First-principles data

formula & symmetry & system & functional & remark & result & observed \\
\hline
SnTe & Pnma & +1% uniaxial strain along [010] & DFT (LDA) & doubtful: the gap is so narrow that the bands may be crossed or inverted & calculated direct gap Eg,dir 0.494 eV & unstrained SnTe (NaCl type, Fm-3m): band gap = 0.18 eV (at L) \\
KCdCO₃H & P6̄m2, #187 & - & vdW-DF-cx & - & volume per atom 13.2 Å^3/atom & - \\
Cu2 Ir4 Ti1 Zr1 & P4/mmm, #123 & pressurized to 6 GPa & vdW-DF2 & - & calculated E_gap 0.00 eV & - \\
Ga2 Ge1 S4 & I4̄m2, #119 & - & DFT-r2SCAN & - & calculated E_gap 0.00 eV & - \\
Mg2NiO4 & Cmmm & on the lattice of Mg2PdO4 & DFT-HSE06 & doubtful & electron effective mass 0.78 mₑ & - \\
As1 Au1 Se1 & P2₁/m, #11 & pressurized to 1.5 GPa & DFT (LDA) & doubtful & mean density of states in a window of roughly ±0.2 eV centred on EF 0.378 states/eV per atom & - \\
Cu5 Ni1 Pt4 & P4/mmm, #123 & - & DFT-r2SCAN & - & unit-cell edge length a 2.748 Å; c 17.23 Å; density 14.76 g/cc; mean nearest-neighbour (NN) spacing 2.578 Å; minimum distance from Cu to its nearest neighbors 2.449 Å; distance from Cu to its farthest first-shell neighbor 2.980 Å & - \\
Ag1 Y4 Zn1 & P4/mmm, #123 & - & vdW-DF-C09 & - & mean density of states in a window of roughly ±0.2 eV centred on EF 1.403 states/eV per atom & - \\
NiAuIn4 & P4/mmm & - & PET-OMat-S (machine-learned potential) & - & softest optical mode frequency at q = 0 (negative if unstable) 68.73 cm^-1 & - \\
Ga4Sb4P5As3 & Pmm2 & - & PET-OMat-S (machine-learned potential) & - & heat of formation 0.03 eV per atom & - \\
Mo1 O12 W3 & I4mm, #107 & -1% biaxial strain parallel to (110) & DFT-PBEsol & - & volume per atom 13.8 Å^3/atom & - \\
FePt2Ga & I4/mmm & +2% uniaxial strain along [001], other dimensions held & PET-OMat-S (machine-learned potential) & - & energy relative to the unstrained structure 4.270 meV/atom; uniaxial stress (tension positive) 4.766 GPa & - \\
Cu1 Mn1 Sc2 Si4 & Amm2, #38 & - & PET-OMat-S (machine-learned potential) & - & softest optical mode frequency at q = 0 (negative if unstable) 99.87 cm^-1 & - \\
Co1 Ge4 & P3₁21, #152 & - & PBEsol+DMFT & - & calculated E_gap 0.00 eV & - \\
Ni6 Sb1 Ti1 & P4/mmm, #123 & - & PBEsol+DMFT & - & largest paramagnetic-state d-shell local moment at long times 0.076 Bohr magnetons; max. d-shell μ_inst 1.597 Bohr magnetons; m*/m_band 1.369 & - \\
Sc2Ni2Se7 & Fd-3m & - & DFT-PBEsol & - & mean density of states in a window of roughly ±0.4 eV centred on EF 0.406 states/eV per atom & - \\
Hf1 In2 Mg1 O6 & R3̄, #148 & - & DFT-HSE06 & - & calculated E_gap 4.25 eV & - \\
Ag3 Co3 Pt1 Rh1 & P4̄m2, #115 & - & DFT-r2SCAN & - & mean density of states in a window of roughly ±0.2 eV centred on EF 1.001 states/eV per atom; electron spin polarization in an energy window around EF -76.20 %; largest local spin magnetic moment μ_spin 2.247 Bohr magnetons & - \\
Co2 Si2 Ti1 & I4/mmm, #139 & - & WC & - & volume per atom 12.6 Å^3/atom & - \\
Ca1 Cu1 O2 & Cmmm, #65 & -1.5% biaxial strain parallel to (010) & DFT (LDA) & - & mean density of states in a window of roughly ±0.2 eV centred on EF 0.267 states/eV per atom & - \\
Hf1 Si4 Ti3 & Pmmm, #47 & uniaxially strained by -3% along [100] & DFT-PBEsol & - & mean density of states in a window of roughly ±0.2 eV centred on EF 0.579 states/eV per atom; energy relative to the unstrained structure 5.410 meV/atom; uniaxial stress (tension positive) -4.001 GPa & - \\
tetragonal MgF₂ & - & +1% biaxial strain parallel to (110) & DFT-r2SCAN & - & unit-cell edge length a 4.637 Å; c 3.077 Å; density 3.128 g/cc; mean nearest-neighbour (NN) spacing 1.989 Å; minimum distance from F to its nearest neighbors 1.976 Å; distance from F to its farthest first-shell neighbor 2.013 Å & unstrained MgF2 (sellaite, P42/mnm): density = 3.15 g/cm³ (298 K); unstrained MgF2 (sellaite, rutile type, P42/mnm): a = 4.621, c = 3.05 Å (291 K, X-ray diffraction) \\
Au3 Ni5 & I4̄m2, #119 & - & DFT-PBEsol & - & elastic stiffness coefficient c13 171.9 GPa; elastic stiffness coefficient c33 262.6 GPa; elastic stiffness coefficient c44 77.92 GPa; largest local spin magnetic moment μ_spin 0.528 Bohr magnetons; ν_VRH 0.361; longitudinal wave velocity of the polycrystalline aggregate 4.471 km/s & - \\
Ca5MgTe5S & Cm & +1.5% biaxial strain in the (100) plane, other dimensions held & PET-MAD-S 1.6+D3(BJ) (machine-learned potential) & - & energy relative to the unstrained structure 4.004 meV/atom; mean in-plane stress σ∥ (positive = tensile) 1.429 GPa & - \\
Fe5 Ir1 & Cmmm, #65 & pressurized to 7.5 GPa & DFT-PBEsol & - & net magnetic moment μ 2.07 μB/atom & - \\
Zr2CoAs2 & P63/mmc & - & SevenNet-l3i5 (machine-learned potential) & without LO-TO splitting & highest Γ-point phonon frequency 305 cm^-1 & - \\
Al1 In1 S4 Sr1 & P4/nbm, #125 & - & DFT-r2SCAN & - & heat of formation -1.51 eV per atom & - \\
Nb1 O8 Ru3 & C2/m, #12 & +2% biaxial strain parallel to (001) & MN15-L & - & mean density of states in a window of roughly ±0.4 eV centred on EF 0.583 states/eV per atom & - \\
Al1 Cu1 V1 & P4/nmm, #129 & -0.5% biaxial strain parallel to (100) & DFT-PBEsol & - & volume per atom 13.0 Å^3/atom & - \\
HfNbW2Si2 & Amm2 & - & DFT-r2SCAN & - & volume per atom 16.0 Å^3/atom & - \\
C15 ZrMo₂ & Fd3̄m, #227 & - & EAM (force field) & - & longitudinal wave velocity of the polycrystalline aggregate 6.329 km/s; aggregate shear-wave velocity VS 3.218 km/s; elastic-constant Debye temperature TD 409.1 K & longitudinal speed of sound = 5.733 km/s (polycrystal, 99.3% dense, ultrasonic), transverse speed of sound = 2762 m/s (C15 Laves, polycrystal, sample with 5% Mo, 0.7% porosity, ultrasonic pulse-echo) \\
C2 Mo2 N3 Ti3 & R3m, #160 & pressurized to 4 GPa & DFT-PBEsol & - & mean density of states in a window of roughly ±0.2 eV centred on EF 0.425 states/eV per atom & - \\